DFT results

LaCuO2 [P63/mmc]
functional: HSE06
lattice constant a: 3.830 Å
lattice constant c: 11.39 Å

monoclinic KAsSe2 [Cc, No. 9], iodine substitutional on selenium (site 2 of 4), 1-in-16 replacement
functional: PBEsol
lattice constant a: 7.807 Å
lattice constant b: 10.54 Å
lattice constant c: 12.57 Å
change in volume per atom: 0.818 %

monoclinic HgZn2Te3 [C2, No. 5]
functional: r²SCAN
lattice constant a: 7.825 Å
lattice constant b: 4.276 Å
lattice constant c: 10.10 Å

orthorhombic germanium disulphide (GeS2) [Fdd2, No. 43]
functional: HSE06
lattice constant a: 10.95 Å
lattice constant b: 22.79 Å
lattice constant c: 8.325 Å
expt.: a = 11.66, b = 22.34, c = 6.86 Å (diffraction, on the paper's own axes)

YCu3Ga2 [P6/mmm], Al substituting for Ga, 1 in 12
functional: r²SCAN
lattice constant a: 5.249 Å
lattice constant c: 3.932 Å
mean distance from the doped site to its 6 nearest neighbours: 2.484 Å
change in volume per atom: 0.019 %

monoclinic In4Ga4P7As [Cm, No. 8], magnesium substitutional on indium (site 3 of 4), Mg doping level: 12.5%
functional: r²SCAN
lattice constant a: 13.47 Å
lattice constant b: 4.004 Å
lattice constant c: 13.96 Å
mean distance from the doped site to its 4 nearest neighbours: 2.489 Å
change in volume per atom: -0.522 %

monoclinic Sc5Al3N8 [P2/m, No. 10], mercury substitutional on aluminum (site 1 of 2), 1-in-6 replacement
functional: r²SCAN
lattice constant a: 6.139 Å
lattice constant b: 3.096 Å
lattice constant c: 8.926 Å
mean distance from the doped site to its 6 nearest neighbours: 2.320 Å
change in volume per atom: 3.431 %

rhombohedral CaNi2RuO6 [R3, No. 146], indium substitutional on ruthenium, 1-in-4 replacement
functional: r²SCAN
lattice constant a: 5.170 Å
lattice constant c: 13.90 Å
mean distance from the doped site to its 6 nearest neighbours: 2.154 Å
change in volume per atom: -0.218 %

trigonal Ni2AgIn [P-3m1, No. 164], germanium substitutional on indium (6-fold site), 1-in-9 replacement
functional: r²SCAN
lattice constant a: 5.056 Å
lattice constant c: 8.777 Å
mean distance from the doped site to its 6 nearest neighbours: 2.434 Å
change in volume per atom: -1.067 %

trigonal Ti3Mn8Ga [P3m1, No. 156], zirconium substitutional on titanium (next to 12 Mn and 4 Ti), 1-in-9 replacement
functional: r²SCAN
lattice constant a: 4.696 Å
lattice constant c: 7.749 Å
mean distance from the doped site to its 16 nearest neighbours: 2.834 Å
change in volume per atom: 1.203 %

tetragonal CuGa2AsSe2 [I-4m2, No. 119], germanium substitutional on arsenic, 1-in-9 replacement
functional: r²SCAN
lattice constant a: 3.966 Å
lattice constant c: 16.93 Å
mean distance from the doped site to its 4 nearest neighbours: 2.382 Å
change in volume per atom: 0.138 %

rutile tin(IV) oxide, palladium substitutional on tin, 1-in-8 replacement
functional: HSE06
lattice constant a: 4.723 Å
lattice constant c: 3.179 Å
mean distance from the doped site to its 6 nearest neighbours: 2.001 Å
change in volume per atom: -1.653 %

triclinic Hf3ZrS3Se5 [P1, No. 1], iodine substitutional on selenium (site 1 of 5), 1-in-10 replacement
functional: rev-vdW-DF2
lattice constant a: 3.701 Å
lattice constant b: 6.403 Å
lattice constant c: 12.84 Å
mean distance from the doped site to its 3 nearest neighbours: 2.943 Å
change in volume per atom: 1.528 %

cubic Cu3AsS4 [P-43m, No. 215], antimony substitutional on arsenic, 1-in-4 replacement
functional: r²SCAN
lattice constant a: 5.285 Å
mean distance from the doped site to its 4 nearest neighbours: 2.450 Å
change in volume per atom: 1.649 %

tetragonal Cs2PtH4 [P4_2/mnm, No. 136], copper substitutional on platinum, 1-in-4 replacement
functional: r²SCAN
lattice constant a: 6.161 Å
lattice constant c: 8.815 Å
mean distance from the doped site to its 4 nearest neighbours: 1.615 Å
change in volume per atom: -0.678 %

Cd2Zn2S3Se [Amm2], Hg substituting for Zn, 1 in 8
functional: r²SCAN
lattice constant a: 4.020 Å
lattice constant b: 8.092 Å
lattice constant c: 11.57 Å
mean distance from the doped site to its 4 nearest neighbours: 2.581 Å
change in volume per atom: 1.728 %

Be2CdSe3 [Fdd2]
functional: r²SCAN
lattice constant a: 7.824 Å
lattice constant b: 23.39 Å
lattice constant c: 10.78 Å

monoclinic SrCa5O6 [C2/m, No. 12]
functional: r²SCAN
lattice constant a: 5.954 Å
lattice constant b: 10.31 Å
lattice constant c: 5.949 Å

GeI2 [P63mc], Pb substituting for Ge, 1 in 8
functional: r²SCAN+rVV10
lattice constant a: 4.267 Å
lattice constant c: 13.87 Å
mean distance from the doped site to its 6 nearest neighbours: 3.173 Å
change in volume per atom: 2.478 %

monoclinic Ag2SnSbTe4 [P2/m, No. 10]
functional: r²SCAN
lattice constant a: 7.406 Å
lattice constant b: 4.305 Å
lattice constant c: 7.469 Å

tetragonal ScPd7As2 [I4/mmm, No. 139]
functional: r²SCAN
lattice constant a: 4.011 Å
lattice constant c: 20.27 Å

tetragonal Na2NiH4 [I4/mmm, No. 139], zinc substitutional on nickel, 1-in-9 replacement
functional: r²SCAN
lattice constant a: 3.465 Å
lattice constant c: 11.38 Å
mean distance from the doped site to its 6 nearest neighbours: 1.847 Å
change in volume per atom: 1.712 %

rhombohedral bismuth triselenide, titanium substitutional on bismuth, 1-in-14 replacement
functional: r²SCAN+D3(BJ)
lattice constant a: 4.119 Å
lattice constant c: 29.22 Å
mean distance from the doped site to its 6 nearest neighbours: 2.674 Å
change in volume per atom: -1.736 %

orthorhombic Sr3Sn5 [Cmcm, No. 63]
functional: r²SCAN
lattice constant a: 10.73 Å
lattice constant b: 8.665 Å
lattice constant c: 10.93 Å
density: 5.595 g/cm³
mean distance to the nearest neighbour: 3.158 Å
mean distance from Sr to its 9 nearest neighbours: 3.546 Å
expt.: a = 10.644, b = 8.588, c = 10.895 Å (structure refinement, on the paper's own axes)

TlSe-type InGaTe2 [I4/mcm, No. 140]
functional: r²SCAN
lattice constant a: 8.545 Å
lattice constant c: 6.784 Å

LaBrI2, isolated sheet
functional: HSE06
lattice constant a: 4.369 Å
lattice constant b: 9.995 Å
height between the outermost atoms: 4.185 Å

Fe3PtNi12 [Pmmm]
functional: PBEsol
lattice constant a: 3.496 Å
lattice constant b: 4.990 Å
lattice constant c: 9.996 Å

monoclinic Cs2RbInI4 [P2/m, No. 10]
functional: r²SCAN
lattice constant a: 9.157 Å
lattice constant b: 5.291 Å
lattice constant c: 9.187 Å

orthorhombic Ba5Au2Ga [Fmmm, No. 69], lithium substitutional on gold, 1-in-8 replacement
functional: PBEsol
lattice constant a: 12.35 Å
lattice constant b: 12.30 Å
lattice constant c: 15.55 Å
mean distance from the doped site to its nearest neighbour: 2.642 Å
change in volume per atom: 1.017 %

rhombohedral Mo3Te4 [R-3, No. 148], tantalum substitutional on molybdenum, 1-in-12 replacement
functional: r²SCAN
lattice constant a: 10.46 Å
lattice constant c: 11.90 Å
mean distance from the doped site to its 9 nearest neighbours: 2.827 Å
change in volume per atom: -0.025 %

HfPt4S4Se6 [Cm], I substituting for Se (site 3 of 6), 1 in 12
functional: r²SCAN+D3(BJ)
lattice constant a: 31.08 Å
lattice constant b: 3.648 Å
lattice constant c: 5.817 Å
mean distance from the doped site to its 3 nearest neighbours: 2.846 Å
change in volume per atom: 1.930 %

monoclinic In2GaSb3 [C2/m, No. 12]
functional: PBEsol
lattice constant a: 6.105 Å
lattice constant b: 5.930 Å
lattice constant c: 17.11 Å